Calculated properties

crystal; symmetry; case; expt.; functional; remark; result
Al2LiHf3; P4/mmm, tetragonal; -; -; HSE06; -; V/N 19.2 Å3/atom
Ga3CuP2Se2; P-4m2, tetragonal; -; -; PBEsol; -; V/N 20.8 Å3/atom
CdZn2STe2; I-4m2; -; -; vdW-DF-C09; -; me* 0.09 mₑ
Zn3PbSe2Te2; Pm, monoclinic; -; -; AM05; -; V/N 28.6 Å3/atom
PtPdAgMg; Pmmm; -; -; vdW-DF2; -; "mean density of states in a window of roughly ±0.2 eV centred on EF 0.398 states/eV per atom; average Fermi velocity 6.703 10⁵ m/s"
Al2In4PSb5; P3m1, trigonal; +3% equibiaxial strain in (0001); -; PBEsol; -; lowest zone-centre optic mode frequency (negative when imaginary) 24.01 cm^-1
ordered Zr0.5Ti0.5WSi; P4mm, tetragonal; -; -; HSE06; -; mean density of states in a window of roughly ±0.2 eV centred on EF 0.560 states/eV per atom
Co2ZrAs2; I4/mmm, tetragonal; using the ZrCo2P2 cell parameters; -; BLYP; -; calculated Eg 0.00 eV
Zn2HgCd3Se6; P1, triclinic; -; -; Stillinger-Weber (force field); -; incompressibility 57 GPa
GaLa7O12; P1, triclinic; -; -; PBEsol; -; "Voigt–Reuss–Hill shear modulus 39.84 GPa; polycrystalline Young's modulus (Hill) 106.0 GPa; maximum phonon frequency at Γ (simulation cell) 572.4 cm^-1; VRH Poisson's ratio 0.330; vL (polycrystal) 4.911 km/s; S-wave velocity of the polycrystalline material 2.473 km/s"
ULi3O4; I4/mmm, tetragonal; -; -; PBEsol+U; doubtful; lowest zone-centre optic mode frequency (negative when imaginary) 160.4 cm^-1
In2SrI4; C2/m, monoclinic; -; -; rVV10; -; V/N 42.3 Å3/atom
Al2Nb5TiC4; P3m1, trigonal; -; -; PBEsol; -; ρ(300 K) 40.8 μΩ·cm
Pd2Nb; I4/mmm, tetragonal; -; -; HSE06; -; ΔHf -0.52 eV per atom
GaLa2Si; Pmc21, orthorhombic; -; -; HSEsol+SOC; -; mean density of states in a window of roughly ±0.2 eV centred on EF 0.720 states/eV per atom
MgO2; Pa-3, cubic; -; -; AM05; -; V/N 9.7 Å3/atom
Hf2ScLuGe8; Cm, monoclinic; -; -; r2SCAN; -; "theoretical density 8.691 g cm⁻³; mean nearest-neighbor separation 2.667 Å; lattice constant a 7.668 Å; b-axis length 7.530 Å; c lattice constant 7.898 Å; β angle of the conventional unit cell 104.0 deg"
ordered Sc0.75In0.25N; I4/mmm, tetragonal; +2% [001] uniaxial strain; -; r2SCAN; -; "lattice constant a 4.525 Å; c lattice constant 9.306 Å; theoretical density 5.328 g cm⁻³; mean nearest-neighbor separation 2.254 Å; d_min(Sc–first shell) 2.238 Å; maximum first-shell bond length around scandium 2.326 Å"
PtScF6; P-1, triclinic; -; -; r2SCAN+SOC; -; ΔHf -2.71 eV per atom
RbK3Na2Sb2; P3m1; -; -; LC-ωPBE; without LO-TO splitting; ω_max(Γ) 157 cm^-1
cubic perovskite NbBaO3; -; -; volume 13.18 Å³/atom (diffraction); r2SCAN; -; V/N 13.8 Å3/atom
InZr2C; R3m, rhombohedral; -; -; HSEsol; -; lowest zone-centre optic mode frequency (negative when imaginary) 85.47 cm^-1
HgK2Br2Cl2; C2/m, monoclinic; -; -; r2SCAN; doubtful: the cell and its end members may not have kept one structure; formation energy referenced to the C2/m phases of K2HgCl4 and K2HgBr4 2.747 meV per atom
Rh2CdZn3; Cmmm; -; -; MS0; -; mean density of states in a window of roughly ±0.2 eV centred on EF 0.326 states/eV per atom